{"compound": "BSbO₄ (100)", "space_group": "I4̄, No. 82", "system": "4.8-Å-thick slab", "method": "DFT (LDA)", "ionization potential [eV]": 6.5}
{"compound": "h-MgO (112̄0)", "space_group": "P6₃/mmc, No. 194", "system": "5.2-Å-thick slab", "method": "DFT (PBE)", "remark": "doubtful: it includes the strain energy of another functional's geometry", "surface energy [J/m²]": 1.1, "lab value": "MgO (Fm-3m): mean surface energy 1 J/m² (298 K)"}
{"compound": "TlF-I", "space_group": "P4/nmm, No. 129", "method": "HSE06@PBE", "computed smallest direct gap [eV]": 3.854}
{"compound": "Cd2Zn3S3Se2", "space_group": "R3m", "method": "Stillinger-Weber (force field)", "remark": "without LO-TO splitting", "top optical phonon [cm⁻¹]": 431}
{"compound": "ordered Hf₀.₅Ti₀.₅O₂", "space_group": "Pmc2₁, No. 26", "method": "DFT (PBEsol)", "volume [Å³ per atom]": 18}
{"compound": "MoN", "space_group": "P6₃/mmc, No. 194", "system": "Sn dopant on a Mo site (site 2 of 2), doped with 6.25% tin", "method": "DFT (PBEsol)", "density of states within about 0.4 eV of the Fermi level [states/eV per atom]": 0.433}
{"compound": "ordered Sb₂Se₁.₅S₁.₅", "system": "two-dimensional crystal", "method": "hybrid DFT (HSE06)", "remark": "doubtful", "ionization potential [eV]": 5.5}
{"compound": "InTe", "space_group": "P63/mmc", "system": "sheet, 1 layer", "method": "PBE+D3", "computed band gap [eV]": 1.7, "lab value": "InTe (P63/mmc): band gap 1.8 eV (film, 2 layers, scanning tunnelling spectroscopy)"}
{"compound": "Na₂ZnS₂", "space_group": "Ibam, No. 72", "system": "neutral vacant Zn site, 30 atoms per supercell", "method": "DFT (PBE)", "mean outward shift of the defect site's first shell of neighbours [Å]": 0.182, "largest shift of a host atom [Å]": 0.758}
{"compound": "NiCuAl₅", "space_group": "R3m, No. 160", "system": "neutral vacant Al site (site 3 of 5), 28-atom supercell, referenced to the pure elements", "method": "r2SCAN+rVV10", "defect formation energy [eV]": 0.9}
{"compound": "Ti₇NiSi₈", "space_group": "Cm, No. 8", "system": "neutral vacant Ti site (site 4 of 5), 32-atom supercell, referenced to the pure elements", "method": "PW91", "remark": "doubtful: it includes the strain energy of another functional's geometry", "defect formation energy [eV]": 3.0}
{"compound": "ordered Hf₀.₅Zr₀.₅Se₂ (100)", "space_group": "I4̄m2, No. 119", "system": "5.3-Å-thick slab", "method": "hybrid DFT (HSE06)", "computed smallest direct gap [eV]": 1.703}
{"compound": "Ir2Se3", "space_group": "Pbcn", "system": "(010) surface, 12.6 Å film", "method": "DFT (PBE)", "remark": "doubtful: it includes the strain energy of another functional's geometry", "surface energy [J/m²]": 1.1}
{"compound": "rutile IrO₂", "method": "DFT (PBEsol)", "density of states within about 0.4 eV of the Fermi level [states/eV per atom]": 0.491}
{"compound": "ordered InP₀.₅Sb₀.₅", "space_group": "R3m, No. 160", "system": "Cd dopant on an In site (next to 1 P and 3 Sb), 1 out of 14", "method": "DFT (PBEsol)", "density of states within about 0.4 eV of the Fermi level [states/eV per atom]": 0.133}
{"compound": "β-HfNI", "system": "two-dimensional crystal, number of layers: 3", "method": "DFT (LDA)", "electron affinity [eV]": 4.3}
{"compound": "ordered Cd₀.₅Hg₀.₅Br₂", "space_group": "C2/m, No. 12", "system": "two-dimensional crystal, number of layers: 2", "method": "PBEsol+D3(BJ)", "mean electron mass [electron masses]": 0.37}
{"compound": "LiMg₂", "space_group": "R32, No. 155", "method": "DFT (LDA)", "remark": "doubtful: it includes the strain energy of another functional's geometry", "energy of formation [eV per atom]": 0.0}
{"compound": "HgBa₂CuO₄", "space_group": "P4/mmm, No. 123", "system": "Bi dopant on a Cu site, 1 out of 4", "method": "DFT (r2SCAN)", "remark": "doubtful", "density of states within about 0.4 eV of the Fermi level [states/eV per atom]": 0.223}
{"compound": "Cs₂TlFeF₆", "space_group": "Fm3̄m, No. 225", "method": "MACE-MPA-0 (machine-learned potential)", "volume [Å³ per atom]": 21}
{"compound": "Co₃PdGeSi₃", "space_group": "R3, No. 146", "method": "DFT (PBEsol)", "remark": "doubtful: the average over energy may be far from the value at the Fermi level itself, and can even change the other way", "density of states within about 0.4 eV of the Fermi level [states/eV per atom]": 0.370}
{"compound": "WRe", "system": "(010) film, about 9 Å thick ({110} on the underlying cubic axes), with Mn for the outermost Re", "method": "DFT (PBE)", "density of states within about 0.2 eV of the Fermi level [states/eV per atom]": 0.972, "spin polarisation near the Fermi level [%]": 10.42, "largest spin moment on one atom [μB]": 2.963}
{"compound": "BN", "space_group": "P6̄m2, No. 187", "system": "two-dimensional crystal, number of layers: 4", "method": "DFT (LDA)", "cleavage energy [J/m²]": 0.2}
{"compound": "ordered Hf₀.₅Ti₀.₅Si₂ (010)", "space_group": "Amm2, No. 38", "system": "3.6-Å-thick slab", "method": "DFT (PBEsol)", "mean distance to the nearest neighbour [Å]": 2.493, "distance between the film's outermost nuclei [Å]": 3.258, "shortest distance between two atoms [Å]": 2.406}